Simulation summary

InMg2Sr (F-43m) by rSCAN -> mean atomic volume 27.1 A^3/atom
SnGe3C2 (P3m1), (0001) plane strained biaxially by -1.6% by PET-OMAD-S (machine-learned potential) -> mean atomic volume 16.3 A^3/atom
Ir2SrO6 (P-31m) by DFT-r2SCAN (remark: doubtful) -> mean atomic volume 13.9 A^3/atom
SnCdLi2Te4 (I-42m) by HISS -> mean atomic volume 32.5 A^3/atom
CuPtCaSr (F-43m) by DFT-HSE06 -> mean atomic volume 24.0 A^3/atom
Ba2SeH2 (P-3m1), at p = 4 GPa by r2SCAN+D4 -> mean atomic volume 24.6 A^3/atom
Au2HfSc (Fm-3m) by PET-OMat-S (machine-learned potential) -> mean atomic volume 19.7 A^3/atom
CuYP2 (I-4m2) by DFT-r2SCAN -> mean atomic volume 17.6 A^3/atom; vs experimental value: CuYP2 (Cmme): volume 17.13 Å³/atom (diffraction)
SnCuPdAg (I-4m2) by DFT-HSE06 -> mean atomic volume 16.4 A^3/atom
Bi3CaSr (C2/c) by DFT-r2SCAN -> mean atomic volume 34.1 A^3/atom
Al2GaAs3 (I-4m2) by GFN1-xTB (tight binding) -> mean atomic volume 22.4 A^3/atom
AlV6Sb (Pm-3) by DFT-PBEsol -> mean atomic volume 14.0 A^3/atom
La6AsP3Se2 (C2) by DFT (LDA) -> mean atomic volume 26.9 A^3/atom
MgAgAs-type PtTiGe by optB86b-vdW -> mean atomic volume 17.7 A^3/atom
CdCN2 (R-3m) by OFR2 -> mean atomic volume 13.2 A^3/atom; vs experimental value: volume 13.10 Å³/atom (diffraction)
CaB2C2 (Pnnm) by revTPSS -> mean atomic volume 11.0 A^3/atom
Zn4CdO5 (R3m), (0001) plane strained biaxially by +2% by DFT-HSE06 -> mean atomic volume 13.0 A^3/atom
ZnCuPd2 (P4mm) by PET-MAD-S 1.6 (machine-learned potential) (remark: doubtful: it relaxed to a cell whose proportions differ from the given one's by over 8%) -> mean atomic volume 13.7 A^3/atom
Rb4ClBr3 (Pm-3m), uniaxial [110] strain of -1.2% by DFT-PBEsol -> mean atomic volume 38.8 A^3/atom
Al3InAsP3 (Amm2) by PBEsol+SOC -> mean atomic volume 22.2 A^3/atom
LaKSe2 (P-3m1) by DFT-r2SCAN -> mean atomic volume 33.0 A^3/atom
BeMg3Se4 (I-42m) by DFT-r2SCAN -> mean atomic volume 23.7 A^3/atom
In4P3N (P-43m) by PET-OMat-S (machine-learned potential) -> mean atomic volume 23.5 A^3/atom
TiCl4 (I-42m) by vdW-DF-cx -> mean atomic volume 29.6 A^3/atom; vs experimental value: TiCl4 (P21/c): volume 29.62 Å³/atom (150 K, diffraction)
PtSSe (P3m1) by BEEF-vdW (remark: doubtful: it relaxed to a cell whose proportions differ from the given one's by over 8%) -> mean atomic volume 23.1 A^3/atom
Sc6Se3Te2O (C2/m) by r2SCAN+D3(BJ) -> mean atomic volume 20.2 A^3/atom
BiNiIn2AgSb (C2), at p = 4 GPa by MACE-MPA-0 (machine-learned potential) -> mean atomic volume 21.3 A^3/atom
PbPdF6 (R-3) by DFT-PBEsol (remark: doubtful: two programs disagree under PBEsol) -> mean atomic volume 16.2 A^3/atom
Ga2InBAs4 (Cm) by GFN1-xTB (tight binding) -> mean atomic volume 21.2 A^3/atom
Al4CO4 (Cmc2_1), uniaxial [001] strain of +1.5% by DFT-HSE06 -> mean atomic volume 12.5 A^3/atom; vs experimental value: unstrained Al4CO4 (Cmc21): volume 12.46 Å³/atom (diffraction)
KDyTe2 (R-3m) by SevenNet-l3i5 (machine-learned potential) -> mean atomic volume 36.2 A^3/atom
AlZn2Ag4 (I4/mmm) by DFT-PBEsol -> mean atomic volume 16.8 A^3/atom